Computed values

formula & space group & system & theory & remark & result & measured \\
\hline
Ga3In5Te4Se4 & Cm & - & PET-MAD-S 1.6+D3(BJ) (machine-learned potential) & - & G_Hill 14.80 GPa; aggregate Young's modulus Y (VRH) 36.86 GPa; ν (Hill average) 0.245 & - \\
TlNbOF4 & C2 & - & r2SCAN & - & E_form -2.93 eV per atom & - \\
scandium gallium aluminum nitride ScGaAlN3 & P6_3mc & neutral antisite Sc on the Ga sublattice, 36-site supercell, all Δμ = 0 relative to the elemental phases & r²SCAN+D3(BJ) & - & energy of formation -2.54 eV & - \\
sodium strontium gallium fluoride NaSrGaF6 & P312 & - & PBEsol & - & bulk elastic modulus 57 GPa & - \\
strontium silver fluoride SrAgF4 & I4/mcm & - & r2SCAN & - & mass per unit volume 4.870 g/cm³; mean nearest-neighbour distance 2.165 angstrom; lattice parameter along the a axis 5.774 angstrom; unit cell dimension c 11.11 angstrom; mean interatomic distance between strontium and its 8 nearest neighbouring atoms 2.493 angstrom & a = 5.73 Å (powder, Guinier X-ray diffraction) \\
calcium lanthanum selenide Ca4LaSe5 & I4/mmm & (110) facet, 8.9 Å thick film & r2SCAN & - & mean nearest-neighbour distance 2.921 angstrom; film thickness t from the outermost nuclear positions 6.309 angstrom; smallest interatomic separation 2.869 angstrom & - \\
YPd3Au4 intermetallic & I4/mmm & - & MACE-MPA-0 (machine-learned potential) & - & G_Hill 33.85 GPa; aggregate Young's modulus Y (VRH) 92.96 GPa; elastic stiffness c11 159.6 GPa; elastic stiffness c12 90.17 GPa; elastic stiffness c13 112.7 GPa; elastic stiffness c33 151.0 GPa & - \\
Sc4Au3In intermetallic & R-3m & (11-20) facet, 12.0 Å thick film & PBEsol & - & specific surface energy 1.21 J/m² & - \\
barium hafnium zirconium oxide Ba3Hf2ZrO9 & P-3m1 & S on the O site (next to 1 Hf and 1 Zr), site fraction 1/18 & PBEsol & - & energy of substitution 3.59 eV & - \\
La8Rh3Co intermetallic & R-3m & - & r2SCAN & - & lattice parameter along the a axis 8.442 angstrom; unit cell dimension c 18.40 angstrom & - \\
cubic double perovskite strontium aluminum niobate & - & Na on the Al site, site fraction 1/4 & r²SCAN+rVV10 & - & energy of substitution 9.53 eV & - \\
Ag6Cu5Al intermetallic & Amm2 & neutral Ag vacancy (next to 8 Ag, 2 Al and 2 Cu), 36-site supercell, all Δμ = 0 relative to the elemental phases & HSE06 & doubtful: it includes the strain energy of another functional's geometry & energy of formation 0.45 eV & - \\
ordered inverse spinel dizinc titanate & - & Ta on the Ti site, site fraction 1/4 & mBJ & - & total spin magnetic moment of the cell 1 μ_B; largest single-site spin moment (m_max) 0.602 μ_B & - \\
ZrS3 & - & sheet & HSE06 & - & ionization potential 6.64 eV & - \\
Zn3Cd3S2Se4 & P3m1 & neutral antisite Se on the S sublattice (next to 4 Cd), calculated in a cell of 48 atoms & HSE06 & - & theoretical largest E_g near the Fermi energy 1.788 eV; theoretical HOMO-LUMO gap 1.788 eV & - \\
iron selenide Fe9Se8 & Fm-3m & - & HSE06 & doubtful & theoretical VBM–CBM gap 0.00 eV & - \\
HfNb4C3 & P63/mmc & N substituting for C (site 2 of 2), 5.56% N & r2SCAN & - & DOS near E_F (about ±0.4 eV) 0.545 states/eV per atom & - \\
Mo2WS4Te2 & Cm & sheet, layer count 1 & HSE06+D3 & - & electron affinity (EA) 3.57 eV & - \\
scandium zirconium oxide Sc3ZrO & Cm & neutral Sc vacancy (site 2 of 4), 30-site supercell, all Δμ = 0 relative to the elemental phases & r²SCAN+SOC & doubtful: it includes the strain energy of another functional's geometry & energy of formation 2.29 eV & - \\
Zn2CdS2Te & Imm2 & Cu on the Zn site, 25% Cu doping & DD-RSH-CAM & doubtful: differences from other cells or methods may come from unequal k-meshes, smearings or other settings & theoretical largest E_g near the Fermi energy 1.367 eV & - \\
scandium indium nitride ScInN2 & Pmc2_1 & Sn on the Sc site, site fraction 1/8 & LDA & doubtful: it includes the strain energy of another functional's geometry & energy of substitution 4.50 eV & - \\
V2CrMn intermetallic & Fm-3m & neutral N interstitial, calculated in a cell of 32 atoms & HSE06 & - & DOS near E_F (about ±0.4 eV) 0.474 states/eV per atom & - \\
Cs2PbF2Cl2 & I4/mmm & - & PBEsol & - & CBM effective mass 0.55 m₀ & - \\
L12 MnPt3 & Pm-3m & Ti substituting for Mn, 1 in 8 & LDA & - & spin polarization P close to the Fermi level 37.93 %; total spin magnetic moment of the cell 28.74 μ_B; largest single-site spin moment (m_max) 3.626 μ_B & - \\
KAgF6 & R-3m & (11-20) surface, 11.5 Å film & HSE06 & - & specific surface energy 0.05 J/m² & - \\
stannite Cu2CdSnS4 & I-42m & Ge substituting for Cd, 1 in 4 & r2SCAN & - & 50th-percentile optical transition energy 4.169 eV & - \\
(001) perovskite calcium titanium oxide surface & Pnma & 10.7 Å thick film & r2SCAN & - & electron affinity (EA) 3.29 eV & - \\
AlB2-type zirconium boride & - & La on the Zr site, site fraction 1/8 & PBEsol & - & energy of substitution 4.11 eV & - \\
bismuth tantalum oxide Bi3TaO7 & C222_1 & Ti on the Ta site, site fraction 1/4 & r2SCAN & - & lattice parameter along the a axis 7.846 angstrom; unit-cell parameter b 10.86 angstrom; unit cell dimension c 7.595 angstrom; ⟨d⟩ from the doped site to its 6 NNs 1.991 angstrom; volume change per atom -1.233 % & - \\
Pb5S2Se3 & Immm & - & HSEsol & doubtful & CBM effective mass 0.15 m₀ & - \\
tungsten molybdenum sulfide W3Mo2S10 & - & sheet & PBEsol & - & theoretical largest E_g near the Fermi energy 1.840 eV; theoretical HOMO-LUMO gap 1.840 eV & - \\
yttrium iridium silicide YIr2Si2 & Cmme & Zr on the Y site, site fraction 1/6 & optB88-vdW & doubtful: it includes the strain energy of another functional's geometry & energy of substitution 0.77 eV & - \\